{"compound": "WTi2VO8", "space_group": "C2/m", "system": "+0.5% biaxial strain in the (010) plane", "method": "PBE", "lattice constant a [Å]": 9.444, "cell length b [Å]": 5.913, "c-axis length [Å]": 4.722, "calculated density [g/cc]": 5.776, "average nearest-neighbour interatomic distance [Å]": 1.960, "minimum first-shell distance around O [Å]": 1.940}
{"compound": "InFeCrO4", "space_group": "R3m", "method": "PBE", "lattice constant a [Å]": 3.383, "c-axis length [Å]": 25.93, "calculated density [g/cc]": 5.557, "average nearest-neighbour interatomic distance [Å]": 2.011}
{"compound": "LiO3Cl", "space_group": "Pnma", "method": "PBEsol", "remark": "doubtful", "lattice constant a [Å]": 8.020, "cell length b [Å]": 5.847, "c-axis length [Å]": 5.083, "mean distance between the lithium site and the 9 closest atoms [Å]": 2.471}
{"compound": "K3CO3F", "space_group": "R-3c", "method": "PBE", "lattice constant a [Å]": 7.570, "c-axis length [Å]": 16.41, "calculated density [g/cc]": 2.401, "average nearest-neighbour interatomic distance [Å]": 1.972, "minimum first-shell distance around C [Å]": 1.304, "maximum first-shell C–neighbour separation r_max [Å]": 1.304, "experiment": "a = 7.418, c = 16.392 Å (diffraction)"}
{"compound": "Gd3Ni6Ga2", "space_group": "Im-3m", "method": "PBE+U", "lattice constant a [Å]": 8.954, "experiment": "a = 8.921 Å (Ce3Ni6Si2 type)"}
{"compound": "SnGeO4", "space_group": "Cmmm", "system": "under uniaxial strain of -0.8% in the [100] direction", "method": "PBE", "lattice constant a [Å]": 6.475, "cell length b [Å]": 6.638, "c-axis length [Å]": 3.098, "calculated density [g/cc]": 6.368, "average nearest-neighbour interatomic distance [Å]": 1.945, "minimum first-shell distance around Sn [Å]": 2.051}
{"compound": "MgZnSe2", "space_group": "Cm", "system": "+1.6% biaxial strain in the (100) plane", "method": "r2SCAN", "lattice constant a [Å]": 7.013, "cell length b [Å]": 12.52, "c-axis length [Å]": 6.801, "calculated density [g/cc]": 4.132, "average nearest-neighbour interatomic distance [Å]": 2.494, "minimum first-shell distance around Zn [Å]": 2.458}
{"compound": "Y2Sc3N5", "space_group": "R-3m", "method": "PBEsol", "lattice constant a [Å]": 3.275, "c-axis length [Å]": 40.09, "calculated density [g/cc]": 5.120, "average nearest-neighbour interatomic distance [Å]": 2.298}
{"compound": "Pb5Ge3O8", "space_group": "Cm", "system": "under biaxial strain of -2% in the (010) plane", "method": "rev-vdW-DF2", "lattice constant a [Å]": 4.891, "cell length b [Å]": 4.913, "c-axis length [Å]": 22.86, "calculated density [g/cc]": 8.356, "average nearest-neighbour interatomic distance [Å]": 2.108, "minimum first-shell distance around Ge [Å]": 1.893}
{"compound": "GeZrO4", "space_group": "P-4m2", "system": "at 4 GPa", "method": "PBEsol", "lattice constant a [Å]": 3.416, "c-axis length [Å]": 5.303, "calculated density [g/cc]": 6.114, "average nearest-neighbour interatomic distance [Å]": 1.945, "mean distance between the germanium site and the 8 closest atoms [Å]": 2.145}
{"compound": "TaWMoP3", "space_group": "P3m1", "method": "PBEsol", "lattice constant a [Å]": 3.228, "c-axis length [Å]": 9.697, "calculated density [g/cc]": 10.51, "average nearest-neighbour interatomic distance [Å]": 2.456}
{"compound": "boron subphosphide", "space_group": "R-3m", "system": "under uniaxial strain of +0.5% in the [0001] direction", "method": "PBE", "lattice constant a [Å]": 5.989, "c-axis length [Å]": 11.91, "calculated density [g/cc]": 2.581, "average nearest-neighbour interatomic distance [Å]": 1.771, "minimum first-shell distance around B [Å]": 1.745, "maximum first-shell B–neighbour separation r_max [Å]": 1.916, "experiment": "unstrained B6P (boron carbide type, R-3m): density = 2.599 g/cm³ (300 K, pycnometric); unstrained B6P (rhombohedral, R-3m): a = 5.984, c = 11.85 Å"}
{"compound": "Cr2Pd3C", "space_group": "P4332", "method": "PBE", "lattice constant a [Å]": 6.817}
{"compound": "B2 HfRu", "space_group": "Pm-3m", "method": "PBEsol", "lattice constant a [Å]": 3.204, "calculated density [g/cc]": 14.12, "average nearest-neighbour interatomic distance [Å]": 2.774, "experiment": "a = 3.225 Å (diffraction)"}
{"compound": "InHF2", "space_group": "P4/mmm", "method": "PBEsol", "lattice constant a [Å]": 4.202, "c-axis length [Å]": 3.676, "calculated density [g/cc]": 3.936, "average nearest-neighbour interatomic distance [Å]": 1.969, "minimum first-shell distance around F [Å]": 2.101, "maximum first-shell F–neighbour separation r_max [Å]": 2.101}
{"compound": "Nd2Co3Ga9", "space_group": "Cmcm", "method": "PBE", "lattice constant a [Å]": 12.87, "cell length b [Å]": 7.484, "c-axis length [Å]": 9.595}
{"compound": "PtAu", "space_group": "R-3m", "system": "under biaxial strain of +1.6% in the (0001) plane", "method": "PBEsol", "lattice constant a [Å]": 2.862, "c-axis length [Å]": 13.80, "calculated density [g/cc]": 19.95, "average nearest-neighbour interatomic distance [Å]": 2.832, "minimum first-shell distance around Au [Å]": 2.832, "maximum first-shell Au–neighbour separation r_max [Å]": 2.862}
{"compound": "AlB2-type chromium diboride", "method": "PBE", "lattice constant a [Å]": 2.960, "c-axis length [Å]": 3.031, "calculated density [g/cc]": 5.314, "average nearest-neighbour interatomic distance [Å]": 1.901, "minimum first-shell distance around Cr [Å]": 2.284, "maximum first-shell Cr–neighbour separation r_max [Å]": 2.284, "experiment": "a = 2.972 Å (hexagonal C32 (AlB2-type), single crystal, single-crystal neutron diffraction), density = 5.22 g/cm³ (pycnometry)"}
{"compound": "Sr2CuWO6", "space_group": "Fm-3m", "method": "PBE", "lattice constant a [Å]": 7.997, "calculated density [g/cc]": 6.735, "average nearest-neighbour interatomic distance [Å]": 2.123}
{"compound": "Hg4Zn4S7Se", "space_group": "P3m1", "method": "PBE", "lattice constant a [Å]": 4.049, "c-axis length [Å]": 26.86, "calculated density [g/cc]": 5.953, "average nearest-neighbour interatomic distance [Å]": 2.452, "minimum first-shell distance around Zn [Å]": 2.344, "maximum first-shell Zn–neighbour separation r_max [Å]": 2.485}
{"compound": "InGaSeTe", "space_group": "P-6m2", "system": "at 4 gigapascals", "method": "PBE+D3(BJ)", "lattice constant a [Å]": 3.940, "c-axis length [Å]": 15.87, "calculated density [g/cc]": 6.088, "average nearest-neighbour interatomic distance [Å]": 2.595, "minimum first-shell distance around Te [Å]": 2.755, "maximum first-shell Te–neighbour separation r_max [Å]": 2.755}
{"compound": "Ga5BAs6", "space_group": "P3m1", "method": "PBEsol", "lattice constant a [Å]": 3.927, "c-axis length [Å]": 19.30, "calculated density [g/cc]": 5.213, "average nearest-neighbour interatomic distance [Å]": 2.362, "minimum first-shell distance around B [Å]": 2.065, "maximum first-shell B–neighbour separation r_max [Å]": 2.065}
{"compound": "Ag2FeAs2O7", "space_group": "Imma", "method": "PBE+U", "lattice constant a [Å]": 8.612, "cell length b [Å]": 14.86, "c-axis length [Å]": 6.128}
{"compound": "Sr2HfSnO6", "space_group": "P4/mmm", "method": "PBE", "lattice constant a [Å]": 4.137, "c-axis length [Å]": 8.214, "calculated density [g/cc]": 6.716, "average nearest-neighbour interatomic distance [Å]": 2.226}
{"compound": "wurtzite boron monoarsenide", "method": "PBE", "lattice constant a [Å]": 3.389, "c-axis length [Å]": 5.608, "calculated density [g/cc]": 5.103, "average nearest-neighbour interatomic distance [Å]": 2.080, "minimum first-shell distance around B [Å]": 2.080, "maximum first-shell B–neighbour separation r_max [Å]": 2.099, "experiment": "BAs (F-43m): density = 5.22 g/cm³"}
{"compound": "YLuF6", "space_group": "P2/m", "method": "PBEsol", "lattice constant a [Å]": 4.293, "cell length b [Å]": 3.886, "c-axis length [Å]": 6.730, "calculated density [g/cc]": 5.588, "angle between the a and c axes of the conventional cell [°]": 90.01}
{"compound": "InGa3O6", "space_group": "R-3", "method": "PBEsol", "lattice constant a [Å]": 5.133, "c-axis length [Å]": 27.51, "calculated density [g/cc]": 6.666, "average nearest-neighbour interatomic distance [Å]": 1.960}
{"compound": "Ba2ZrTiO6", "space_group": "P4/mmm", "method": "PBE", "lattice constant a [Å]": 4.143, "c-axis length [Å]": 8.214, "calculated density [g/cc]": 6.005, "average nearest-neighbour interatomic distance [Å]": 2.193}
{"compound": "VSnS2Se2", "space_group": "P3m1", "system": "under biaxial strain of -0.8% in the (0001) plane", "method": "PBE+D3(BJ)", "lattice constant a [Å]": 3.526, "c-axis length [Å]": 11.63, "calculated density [g/cc]": 5.192, "average nearest-neighbour interatomic distance [Å]": 2.514, "minimum first-shell distance around Se [Å]": 2.554, "maximum first-shell Se–neighbour separation r_max [Å]": 2.647}
{"compound": "HfZr2NbO8", "space_group": "P-4m2", "system": "under biaxial strain of -1% in the (110) plane", "method": "PBEsol", "lattice constant a [Å]": 3.556, "c-axis length [Å]": 10.12, "calculated density [g/cc]": 7.552, "average nearest-neighbour interatomic distance [Å]": 2.063, "minimum first-shell distance around Zr [Å]": 2.072, "maximum first-shell Zr–neighbour separation r_max [Å]": 2.074}
{"compound": "lead zirconate titanate 50/50", "space_group": "Fm-3m", "method": "r2SCAN", "lattice constant a [Å]": 8.093, "calculated density [g/cc]": 8.139, "average nearest-neighbour interatomic distance [Å]": 2.154}
{"compound": "WVO4", "space_group": "Cmmm", "system": "-2.4% uniaxial strain along [100]", "method": "PBE", "lattice constant a [Å]": 6.485, "cell length b [Å]": 6.839, "c-axis length [Å]": 2.901, "calculated density [g/cc]": 7.712, "average nearest-neighbour interatomic distance [Å]": 1.953, "minimum first-shell distance around V [Å]": 1.965}